{"formula": "Cs3LuCl3Br3", "sg": "R3m, No. 160", "case": "external pressure of 1 GPa", "xc": "DFT (PBE)", "remark": "doubtful", "hole effective mass (harmonic mean over directions) [m_0]": 2.486}
{"formula": "Ir2Pd", "sg": "I4/mmm, No. 139", "case": "-2% axial strain in the [001] direction", "xc": "DFT (PBEsol)", "D(E) averaged from about 0.2 eV below to about 0.2 eV above EF [states/eV per atom]": 1.280}
{"formula": "SnSiC2", "sg": "P3m1, No. 156", "xc": "PET-MAD-S 1.6+D3(BJ) (machine-learned potential)", "K0 [GPa]": 176}
{"formula": "Sr2InVS6", "sg": "Pmm2, No. 25", "case": "external pressure of 8 GPa", "xc": "DFT (r2SCAN)", "average volume per atom [Å³ per atom]": 21.8}
{"formula": "Hf3ZrO8", "sg": "P-4m2, No. 115", "case": "+0.75% isotropic strain within the (100) plane", "xc": "DFT (PBEsol)", "lattice constant c [Å]": 10.36, "calculated density [g cm⁻³]": 9.524, "mean NN distance [Å]": 2.059, "shortest Zr–neighbor distance in the first coordination shell [Å]": 2.063, "largest Zr–ligand distance in the first coordination shell [Å]": 2.075, "relative change in the (100) interplanar spacing [%]": -0.583}
{"formula": "LuSi2NbO8", "sg": "I-4m2", "case": "+3% biaxial strain in the (001) plane, other dimensions held", "xc": "DFT (PBEsol)", "computed minimum vertical band gap [eV]": 2.689}
{"formula": "SnSi2Ge3", "sg": "I-4m2, No. 119", "case": "+3.6% [100]/[001] shear strain", "xc": "hybrid DFT (HSE06)", "computed Eg [eV]": 0.50}
{"formula": "Ag6AsPO8", "sg": "P23, No. 195", "case": "external pressure of 12 GPa", "xc": "SCAN", "remark": "doubtful: so small a gap may close between the k-points", "computed Eg [eV]": 0.02}
{"formula": "Ga2AlN3", "sg": "P3m1, No. 156", "xc": "HSE06@PBE", "computed Eg [eV]": 3.99, "lab value": "Ga2AlN3 (alloy, P63mc): band gap 4.09 eV (film, photoluminescence peak)"}
{"formula": "Hf3CrN4", "sg": "C2/m, No. 12", "xc": "MACE-MPA-0 (machine-learned potential)", "average volume per atom [Å³ per atom]": 11.0}
{"formula": "Ca2ZnAs2", "sg": "I4/mmm, No. 139", "xc": "PBEsol+D3(BJ)", "average volume per atom [Å³ per atom]": 25.6}
{"formula": "cadmium dichloride", "case": "nanosheet", "xc": "GLLB-SC", "computed minimum vertical band gap [eV]": 6.661}
{"formula": "Sb2RuAlO6", "sg": "C2/m, No. 12", "case": "external pressure of 12 GPa", "xc": "RPBE", "remark": "doubtful", "largest local spin magnetic moment μ_spin [μ_B]": 0.340}
{"formula": "MnFe3", "sg": "P4/mmm, No. 123", "xc": "DFT (LDA)", "total magnetic moment per atom [μB per atom]": 1.71}
{"formula": "Ge2MoCrTe6", "case": "nanosheet, in-plane strain: -1%, biaxial", "xc": "DFT (PBEsol)", "total magnetic moment per atom [μB per atom]": 0.57}
{"formula": "HfTi6N7", "sg": "I4/mmm, No. 139", "xc": "PET-OMat-S (machine-learned potential)", "E_form [eV/atom]": -1.77}